Calculated properties

Calculations on Bi2Pd2Sr [P4/nmm] with r2SCAN+rVV10, from the Fermi surface yield a ⟨ħω_p⟩ of 3.98 eV.
Calculations on Mn4Se3S [Pmm2] with r2SCAN+rVV10 yield a crystallographic density Dx of 5.40 g/cm³, an E_hull (compound itself excluded from the hull) of 10 meV atom⁻¹ and a cohesive energy Ec of 4.09 eV atom⁻¹.
Calculations on HfBaTeSe2 [Pnma] with r²SCAN yield a clamped-ion dielectric permittivity ε(∞) of 10.58.
With optB88-vdW, we obtain for BiCaI [P2_1/m] a net magnetic moment μ of 0.00 μB/atom.
With a calculation of effective masses (r2SCAN on HSE06+D3's structure, without spin-orbit coupling), we obtain for Sc3AsSe2Br2 [Immm] a hole effective mass in the lightest direction of 0.19 mₑ, an energy separation to the next band at the valence band maximum of 0.21 eV, a minimum energy separation to the next conduction band for states near the CBM of 0.17 eV, a minimum splitting between the top two valence bands near the VBM of 0.15 eV and a larger of mean me* and mean mh* at the r²SCAN level of 0.68 mₑ.
With r2SCAN+D4, we obtain for zircon-type ScPO4 a volume per atom of 10.4 A^3/atom. When it is measured, the volume is 10.43 Å³/atom (diffraction).
With r²SCAN, we obtain for FeBa3N3 [P6_3/m] a maximum magnetic moment on an individual atom of 1.56 μ_B, a magnetisation μ0M of 0.00 T and an energy advantage of parallel spin alignment over the best alternative arrangement of -53 meV per magnetic atom.
Calculations on Ti3N2H2 [R-3m] with r²SCAN yield a phonon contribution to the resistivity at room temperature along the best-conducting axis of 16.35 μΩ·cm, a maximum-to-minimum directional resistivity ratio of 1.03, a phonon-limited resistivity at 77 K from the Ziman formula (r2SCAN) of 0.95 μΩ·cm, a temperature coefficient of the phonon-limited resistivity at room temperature in r2SCAN of 0.461 % per K, a Drude momentum relaxation time at room temperature calculated with r²SCAN of 11.7 fs and an intraband plasma energy at the r2SCAN level of 5.02 eV.